Compound; Space group; measured; Theory; Remark; Result
CeSn3; Pm-3m; a = 4.71 Å (L1_2); RPBE; -; lattice constant a 4.769 Å
Ti2InC; P63/mmc; a = 3.134, c = 14.077 Å (polycrystal, X-ray diffraction); HSEsol; -; "lattice constant a 3.092 Å; lattice constant c 14.002 Å"
Cs2Hg3I8; Cm; -; HSE06+D3; it relaxed far from the starting structure; "lattice constant a 7.269 Å; lattice constant b 21.602 Å; lattice constant c 7.514 Å; cell angle β 110.07 degrees"
Al₂CuO₄ spinel; -; a = 8.076 Å (powder XRD); DFT (PBE); -; lattice constant a 8.164 Å